Simulation summary

According to N12, HfCdGa2 (C2/m) has an electronic density of states near the Fermi level (within about 0.4 eV) of 0.326 states/eV per atom.
At the hybrid DFT (HSE06) level, Zr4CdAg (P4/mmm) shows a calculated VBM–CBM gap of 0.00 eV.
At the HISS level, NaCaLaBr6 (P3) shows an average electron effective mass of 1.09 m_0.
According to r2SCAN+SOC, SrTiO3 (R-3) has a volume per atom of 13.2 Å3/atom. Experimentally, SrTiO3 (Pm-3m) has a volume of 11.85 Å³/atom (diffraction).
According to DFT (PBEsol), NaH3N3C3O3Cl (R3m) (-2.25% biaxial strain in the (0001) plane) has a calculated VBM–CBM gap of 4.73 eV.
At the DFT-LDA level, AlB2N3 (I-4m2) (-0.5% biaxial strain in the (001) plane) shows a volume per atom of 7.1 Å3/atom.
At the DFT (PBEsol) level, RbScSe2 (P-3m1) shows a volume per atom of 26.9 Å3/atom.
According to PET-OMat-S (machine-learned potential), HfTi2Si6 (C222) (remark: without LO-TO splitting) has a highest phonon wavenumber at q = 0 (without LO–TO splitting) of 373 cm^-1.
According to DFT (PBEsol), Ta5VC3 (P3m1) has a single-crystal elastic constant C33 of 505.4 GPa, a single-crystal elastic constant C44 of 124.1 GPa, a Poisson's ratio (Voigt–Reuss–Hill average) of 0.268, a longitudinal sound velocity vl (polycrystalline) of 5.723 km s⁻¹, a S-wave velocity of the polycrystalline material of 3.223 km s⁻¹ and a Debye temperature derived from elastic moduli of 452.3 K.
At the DFT (r2SCAN) level, PbSiC (P-3m1) (remark: without LO-TO splitting) shows a highest phonon wavenumber at q = 0 (without LO–TO splitting) of 1421 cm^-1.
At the DFT (PBEsol) level, YCuAg (Cmcm) shows a longitudinal sound velocity vl (polycrystalline) of 4.263 km s⁻¹, a S-wave velocity of the polycrystalline material of 2.132 km s⁻¹ and a Debye temperature derived from elastic moduli of 266.7 K.
At the hybrid DFT (HSE06) level, ordered SrCaMgAs1.5P0.5 (Cm) shows an E_form of -1.22 eV/atom.
At the DFT (r2SCAN) level, TaW2MoAs4 (Amm2) (on the lattice of TaW2MoP4) shows an electron-phonon resistivity at 300 K of 19.5 μΩ cm.
According to GAM, 2H-AgAlO2 (+1.5% biaxial strain in the (11-20) plane, other dimensions held) has a lowest optical-branch frequency at the BZ center (negative for an imaginary mode) of 53.35 cm^-1, an average high-frequency dielectric constant of 5.436 and a directionally averaged long-wavelength refractive index of 2.332.
According to PET-MAD-S 1.6 (machine-learned potential), ordered Ga0.6Al0.4N (Imm2) has an E_form of -1.06 eV/atom.
According to DFT (r2SCAN), CrPt2Ni2 (C2/m) (on the lattice of WPt2Ni2) has an electronic density of states near the Fermi level (within about 0.2 eV) of 1.266 states/eV per atom, a degree of spin polarisation around EF of 8.41 % and a largest local spin magnetic moment μ_spin of 2.997 μB.
According to hybrid DFT (HSE06), RbK2I3 (P-3m1) has a lattice parameter along the a axis of 5.123 Å, a c of 12.56 Å, a mass per unit volume of 3.166 g/cm3 and an avg. NN distance rNN of 3.606 Å.
According to MACE-MPA-0 (machine-learned potential), Y3TaO7 (Cmcm) has a volume per atom of 13.6 Å3/atom. Experiment gives Y3TaO7 (C2221) a volume of 13.17 Å³/atom (diffraction).
According to MACE-MPA-0 (machine-learned potential), Ba2HfPtO6 (Fm-3m) has a Hill shear modulus of 84.26 GPa, a polycrystalline Young's modulus (Hill) of 215.9 GPa, a max. Γ phonon freq. (computed cell) of 715.2 cm^-1, a Poisson's ratio (Voigt–Reuss–Hill average) of 0.281, a longitudinal sound velocity vl (polycrystalline) of 5.626 km s⁻¹ and a S-wave velocity of the polycrystalline material of 3.105 km s⁻¹.
At the DFT (r2SCAN) level, InSbS3 (Pnma) shows a static dielectric constant of 23.6.
At the DFT (r2SCAN) level, Sc2ZrN2 (Immm) shows an electronic density of states near the Fermi level (within about 0.2 eV) of 0.505 states/eV per atom, a free-carrier plasma energy averaged over all directions of 4.079 eV and a direction-averaged ρλ of 13.61 10⁻¹⁶ Ω m².
According to PET-OMAD-S (machine-learned potential), Ba2MgTe2Cl2 (I4/mmm) has a lowest optical-branch frequency at the BZ center (negative for an imaginary mode) of -54.22 cm^-1.
According to optPBE-vdW, TeSe2 (C2) (-0.8% uniaxial strain along [010]) (remark: doubtful: it relaxed to a cell whose proportions differ from the given one's by over 8%) has an E(ε) − E(0) of 0.137 meV/atom and a uniaxial tensile stress (negative in compression) of -0.136 GPa.
According to DFT (PBEsol), BaCu2O3 (Cmmm) has a Hill shear modulus of 43.36 GPa, a polycrystalline Young's modulus (Hill) of 113.1 GPa, a Poisson's ratio (Voigt–Reuss–Hill average) of 0.305, a longitudinal sound velocity vl (polycrystalline) of 5.110 km s⁻¹, a S-wave velocity of the polycrystalline material of 2.709 km s⁻¹ and a Debye temperature derived from elastic moduli of 368.5 K.
According to DFT (PBEsol), Mg2Ni3In (R-3m) has a bulk resistivity × MFP, basal plane of 19.67 10⁻¹⁶ Ω m², an out-of-plane (c-axis) ρλ product of 10.44 10⁻¹⁶ Ω m², a Poisson's ratio (Voigt–Reuss–Hill average) of 0.301, a longitudinal sound velocity vl (polycrystalline) of 5.363 km s⁻¹, a S-wave velocity of the polycrystalline material of 2.861 km s⁻¹ and a Debye temperature derived from elastic moduli of 386.9 K.
At the vdW-DF-cx level, LiAg4Br5 (I4/m) shows a volume per atom of 22.5 Å3/atom.
At the hybrid DFT (HSE06) level, Sn3Ge6Si (R3m) shows a volume per atom of 26.1 Å3/atom.
According to DFT (r2SCAN), Ag2ZnGeS2Te2 (Fmm2) has a lowest optical-branch frequency at the BZ center (negative for an imaginary mode) of 24.30 cm^-1.
According to DFT-LDA, Ti2VCN2 (Cm) has an electronic density of states near the Fermi level (within about 0.2 eV) of 0.804 states/eV per atom and a largest local spin magnetic moment μ_spin of 0.000 μB.
According to hybrid DFT (HSE06), 15R-ZnS (-3% uniaxial strain along [1-100]) has a calculated VBM–CBM gap of 3.35 eV. When unstrained ZnS (cubic, F-43m) is measured, the band gap is 3.8 eV (single crystal).
At the DFT (PBEsol) level, PtNi5 (P4/mmm) (on the lattice of CoNi5) shows an electronic density of states near the Fermi level (within about 0.2 eV) of 1.541 states/eV per atom, a degree of spin polarisation around EF of -71.07 % and a largest local spin magnetic moment μ_spin of 0.667 μB.
According to hybrid DFT (HSE06), SrGaPO (P3m1) has a calculated VBM–CBM gap of 2.61 eV.